Calculated properties

compound; symmetry; case; theory; remark; result; experiment
L12 TiNi3; Pm-3m; -; r2SCAN+rVV10; -; incompressibility 218 GPa; -
GeSb2S4; R-3m; -; r2SCAN+rVV10; -; atomic volume 23 Å³ per atom; -
MgSnO3; P4mm; -; PBE+U; -; calculated lowest direct band-gap energy E_dir 1.613 eV; -
Tl2Mn3BiO8; R-3m; -; PBE+U; -; magnetization M 0.0 μB per atom; -
4H-Ge; -; (0001) in-plane biaxial strain of -4.5%; DFT (PBE); -; "lattice constant a 3.890 Å; c 13.58 Å; density 5.422 g/cc; mean nearest-neighbor separation 2.423 Å; distance from germanium to the closest atom in its first coordination shell 2.423 Å; d_max from Ge to its first coordination shell 2.497 Å"; "unstrained Ge (4-layer polytype, P63/mmc): a = 3.99, c = 13.107 Å (powder X-ray diffraction refinement); unstrained Ge (phase not stated): density 5.33 g/cm³ (77 K)"
willemite-II Si3N4; I-43d; -; DFT-LDA; doubtful: it includes the strain energy of another functional's geometry; ΔE relative to P31c 77.30 meV per atom; -
zinc-blende CdTe; F-43m; -; PW91; -; calculated energy band gap 0.7 eV; band gap 1.5 eV (bulk)
Ta3CN2; Ima2; -; DFT-LDA; doubtful: it includes the strain energy of another functional's geometry; energy difference ΔE with respect to the Amm2 ordered configuration -5.115 meV per atom; -